DFT results

Compound & Space group & Case & Theory & Remark & B$_{0}$ [GPa] & experiment \\
\hline
Al$_{2}$Ba$_{2}$O$_{5}$ & P4/mmm & at p = 20 GPa & PET-MAD-S 1.6 (machine-learned potential) & - & 216 & - \\
In$_{3}$Au$_{3}$Ni$_{3}$Ag & P3m1 & - & SevenNet-l3i5 (machine-learned potential) & - & 98 & - \\
KGaSnS4 & I-4 & - & PBEsol & - & 19 & - \\
MgZrPd2 & P63/mmc & - & PBEsol & - & 132 & - \\
HfCu$_{2}$SSe$_{2}$ & C2/m & - & MACE-MPA-0 (machine-learned potential) & - & 44 & - \\
AuSbO$_{2}$ & C2/m & - & SevenNet-l3i5 (machine-learned potential) & - & 35 & - \\
MgCaRb$_{2}$Sb$_{2}$ & P-4m2 & same cell size and shape as Rb$_{2}$CaMgBi$_{2}$ & HSE06 & - & 16 & - \\
In$_{6}$As$_{5}$Sb & P3m1 & - & r2SCAN & - & 54 & - \\
Y2Al3BN6 & R3 & - & PET-OMat-S (machine-learned potential) & - & 129 & - \\
Ag$_{5}$Co & P4/mmm & - & MACE-MPA-0 (machine-learned potential) & - & 92 & - \\
Zn$_{2}$SrO$_{3}$ & Immm & - & vdW-DF-cx & - & 127 & - \\
ceria (cerium dioxide) & Fm-3m & - & r2SCAN & - & 192 & bulk modulus 202 GPa (cubic fluorite, high-pressure powder XRD) \\
Fe3Pt12Al & P4/mmm & - & PET-OMat-S (machine-learned potential) & not the ground state & 207 & - \\
NiPtCo$_{3}$Fe$_{5}$ & P4mm & - & MACE-MPA-0 (machine-learned potential) & doubtful: it relaxed to a cell whose proportions differ from the given one's by over 8% & 193 & - \\
Pt3PdNi4 & Pmm2 & - & PBEsol & - & 240 & - \\
Al$_{3}$In$_{4}$P$_{6}$Sb & R3m & same cell size and shape as In$_{4}$Ga$_{3}$P$_{6}$Sb & r2SCAN & - & 72 & - \\
Bi$_{4}$As$_{2}$Te$_{3}$ & P-3m1 & - & SevenNet-l3i5+D3(BJ) (machine-learned potential) & - & 46 & - \\
Mo$_{3}$Ti$_{2}$Ta & I4/mmm & - & PET-MAD-S 1.6 (machine-learned potential) & - & 168 & - \\
VCsCl$_{6}$ & F-43m & - & PET-OMat-S (machine-learned potential) & - & 5 & - \\
CdRh$_{7}$ & Fm-3m & - & HSE06 & - & 252 & - \\
Ga$_{3}$In$_{4}$As$_{6}$Sb & R3m & - & SevenNet-l3i5 (machine-learned potential) & - & 47 & - \\
Rh4Cu6NiRu & P-1 & - & PET-OMat-S (machine-learned potential) & - & 182 & - \\
ZnAg$_{2}$SiTe$_{4}$ & I-42m & - & MACE-MPA-0 (machine-learned potential) & - & 39 & - \\
HgAt$_{2}$ & I-42d & - & HISS & - & 6 & - \\